Crystal  Symmetry  Functional  Remark  Volume [Å³/atom]  experimental value
α-cuprous azide  -  revPBE+D3  -  12.3  -
yttrium iron garnet  Ia-3d, No. 230  GGA-PBEsol  -  11.5  volume = 11.85 Å³/atom (diffraction)
cubic Laves phase LuAl2  Fd-3m  PET-MAD (a learned potential that was trained on r2SCAN), at its own relaxed structure and not DFT's  -  19.2  -
Sr2V3O18Se5  Pnma, No. 62  r2SCAN0  -  14.3  volume = 14.57 Å³/atom (293 K, diffraction)
NbI5  P-1  RPBE  it relaxed far from the starting structure  68.7  volume = 37.95 Å³/atom (diffraction)
Be4B  P4/nmm  GGA-PBEsol  -  7.8  volume = 8.00 Å³/atom (diffraction)
Th3Si2 (thorium silicide)  P4/mbm, No. 127  SCAN  -  25.4  volume = 25.50 Å³/atom (diffraction)
Li2In2GeSe6  Cc  BLYP  -  29.5  volume = 25.68 Å³/atom (296 K, diffraction)
Zn2In2S5  R3m  GGA-PBE  -  22.8  volume = 22.00 Å³/atom (diffraction)
beta-ferrous sulphate  -  revPBE+D3  D3 may have made this false  12.0  volume = 11.81 Å³/atom (293 K, diffraction)
molybdenum(V) fluoride  C2/m, No. 12  PET-OMATPES (a learned potential that was trained on r2SCAN), at its own relaxed structure and not DFT's  -  13.6  volume = 14.65 Å³/atom (diffraction)
Li2Pd3B (lithium palladium boride)  P4332, No. 212  rev-vdW-DF2  -  13.0  volume = 12.83 Å³/atom (diffraction)
theta-CuAl2  I4/mcm  RPBE  -  15.3  volume = 14.96 Å³/atom (diffraction)
YAlO3  Pnma  rev-vdW-DF2  -  10.3  YAlO3 (P63/mmc): volume = 12.34 Å³/atom (diffraction)
Heusler AlTaNi2  -  MS2  -  12.9  -
scandium trichloride  R-3, No. 148  BLYP  it relaxed far from the starting structure  50.5  volume = 26.11 Å³/atom (293 K, diffraction)
CdEuGeSe4  Ama2, No. 40  r²SCAN  -  27.5  -
NaAsSe2  Pbca, No. 61  DFT-LDA  -  23.8  volume = 26.13 Å³/atom (diffraction)
Ta5Ge3 (tantalum germanide)  I4/mcm, No. 140  OFR2  -  16.3  -
α-manganese monoarsenide  P63/mmc, No. 194  GGA-PBE  -  16.0  MnAs (Pnma): volume = 16.73 Å³/atom (diffraction)
rock-salt rubidium iodide  Fm-3m, No. 225  rVV10  -  48.8  volume = 49.21 Å³/atom (diffraction)
cubic gallium monoarsenide  -  PBE+D3  -  22.8  volume = 22.59 Å³/atom (diffraction)
marshite (cuprous iodide)  -  revPBE+D3  -  26.2  volume = 27.74 Å³/atom (diffraction)
full-Heusler GaVCo2  -  OFR2  -  11.5  volume = 12.08 Å³/atom (diffraction)